| crystal | symmetry | system | theory | remark | result | experiment |
|---|---|---|---|---|---|---|
| GeHfO4 | P-6m2 | - | SevenNet-0 (machine-learned potential) | without LO-TO splitting | highest zone-center phonon frequency 1036 cm⁻¹ | - |
| tin sulfide (SnS) | #62 | - | GW (G0W0 from PBE) | - | calculated band gap 0.9 eV | band gap 1.08 eV (orthorhombic) |
| tin lead germanide (SnPb$_3$Ge$_4$) | #215 | - | MACE-MPA-0 (machine-learned potential) | - | shear modulus (Hill average) 12.71 GPa; Young's modulus (Hill average) 33.68 GPa; elastic constant C11 43.17 GPa; elastic constant C12 26.61 GPa; elastic constant C44 16.94 GPa; Poisson's ratio (Hill average) 0.325 | - |
| ordered Sn$_{0.5}$Ge$_{0.5}$ | #186 | +2.4% (11$\bar{2}$0) biaxial strain | GFN1-xTB (tight binding) | without LO-TO splitting | highest zone-center phonon frequency 230 cm⁻¹ | - |
| silver copper tantalum oxide (AgCuTa$_2$O$_6$) | #155 | +1% [0001] uniaxial strain | PET-OMat-S (machine-learned potential) | - | energy relative to the unstrained cell 0.602 meV/atom; uniaxial stress, positive in tension 1.640 GPa | - |
| intermetallic MnFeCo$_3$Ni$_3$ | #25 | - | PET-OMat-S (machine-learned potential) | without LO-TO splitting | highest zone-center phonon frequency 279 cm⁻¹ | - |
| strontium iron nickel oxide (Sr$_2$FeNiO$_6$) | #123 | - | GGA-PBE | - | formation energy -1.8 eV per atom | - |
| cubic Cs$_3$Sb | #225 | +1.2% [110] uniaxial strain | GGA-PBEsol | - | lowest optical phonon at the zone centre (negative if imaginary) 38.36 cm⁻¹ | - |
| W2Co2CuAl3 | Pmmm | +0.75% biaxial strain in the (100) plane | EAM (force field) | doubtful: it relaxed to a cell whose proportions differ from the given one's by over 8% | energy relative to the unstrained cell 0.487 meV/atom; mean in-plane stress, positive in tension 0.676 GPa | - |
| intermetallic MgAg | #166 | -3% (0001) biaxial strain | LDA | - | density of states within about 0.2 eV of the Fermi level 0.314 states/eV per atom; mean Fermi velocity 10.51 10⁵ m/s; energy relative to the unstrained cell 17.39 meV/atom; mean in-plane stress, positive in tension -5.491 GPa | - |
| NiAs-type CrSb | - | at a pressure of 10 GPa | r²SCAN | - | density of states within about 0.2 eV of the Fermi level 0.421 states/eV per atom; spin polarisation near the Fermi level 55.01 %; largest spin moment on one atom 3.054 μB | CrSb (hexagonal, P63/mmc) at ambient pressure: ordered moment 2.7 μB (for Cr, neutron diffraction) |
| tin silicide (SnSi$_2$) | #139 | -1.5% (110) biaxial strain | GGA-PBEsol | - | density of states within about 0.2 eV of the Fermi level 0.454 states/eV per atom; mean Fermi velocity 12.86 10⁵ m/s; mean in-plane stress, positive in tension -2.660 GPa | - |
| Rb2MnTe2 | Ibam | at 8 GPa | PBEsol+U | - | net magnetic moment 1.0 μB per atom | - |
| TiPtAl2 | Fm-3m | - | PET-OMat-S (machine-learned potential) | - | bulk modulus 137 GPa | - |
| lead zirconium oxide (PbZrO$_3$) | #221 | at a pressure of 5 GPa | HSEsol | - | calculated band gap 3.4 eV | - |
| ordered CdI$_{1.5}$Cl$_{0.5}$ | #166 | +1.6% (0001) biaxial strain | PBE+D3(BJ) | - | mean electron effective mass 0.47 electron masses | - |
| barium zirconium titanium oxide (Ba$_3$ZrTi$_2$O$_9$) | #25 | at a pressure of 5 GPa | PW91 | doubtful | hole mass (harmonic mean over directions) 1.211 m_e | - |
| smithsonite (ZnCO3) | R-3c | - | GGA-PBE | without LO-TO splitting | highest zone-center phonon frequency 1370 cm⁻¹ | highest zone-centre phonon 1408 cm⁻¹ (powder, Raman) |
| VW2CN2 | P3m1 | on the lattice of NbW2CN2 | rSCAN | - | density of states within about 0.2 eV of the Fermi level 0.371 states/eV per atom | - |
| Ba2ZrTiO6 | P4/mmm | -3% biaxial strain in the (110) plane | WC | - | calculated smallest direct gap 2.319 eV | - |
| thallium niobium selenide (Tl$_3$NbSe$_4$) | #217 | - | revTPSS | - | mean electron effective mass 1.27 electron masses | - |
| α-C$_2$La | - | +0.8% [001] uniaxial strain | GGA-PBEsol | - | volume 17 Å³ per atom | unstrained C2La (I4/mmm): volume 16.95 Å³/atom (diffraction) |
| intermetallic Ni$_3$Ag$_3$Sn$_2$ | #99 | at a pressure of 6 GPa | GGA-PBEsol | - | lattice constant a 3.962 Å; lattice constant c 7.447 Å; density 10.47 g/cm³; mean distance to the nearest neighbour 2.619 Å; shortest distance from Ni to its first shell of neighbours 2.523 Å; longest distance from Ni to its first shell of neighbours 3.201 Å | - |
| bismuth nickel oxide (BiNiO$_3$) | #161 | - | MACE-MPA-0 (machine-learned potential) | doubtful: it relaxed to a cell whose proportions differ from the given one's by over 8% | volume 13 Å³ per atom | - |
| CdMnTe2 | Cm | - | rSCAN | - | net magnetic moment 0.0 μB per atom | - |
| lead zinc telluride (PbZnTe$_2$) | #166 | - | rSCAN | doubtful: it includes the strain energy of another functional's geometry | formation energy -0.3 eV per atom | - |
| ruthenium nickel silicide (Ru$_3$NiSi$_4$) | #146 | - | LAK | - | calculated band gap 0.0 eV | - |
| BrINbO | - | nanosheet | HSE06@PBE | - | calculated smallest direct gap 1.967 eV | - |
| Ba$_3$I$_4$O$_2$Sr | #8 | -3.6% [010] uniaxial strain | MACE-MPA-0 (machine-learned potential) | - | energy relative to the unstrained cell 5.720 meV/atom; uniaxial stress, positive in tension -1.362 GPa | - |
| BN | - | nanosheet, uniaxial Δa/a$_0$ = +1.2%, with a the shortest lattice vector | HSEsol | - | electron affinity 0.9 eV | - |
| thortveitite-type O$_7$Sc$_2$Si$_2$ | - | - | revPBE | - | calculated smallest direct gap 4.521 eV | - |
| intermetallic NiZnGa$_2$ | #164 | at a pressure of 6 GPa | GGA-PBEsol | - | change in volume -5.673 % | - |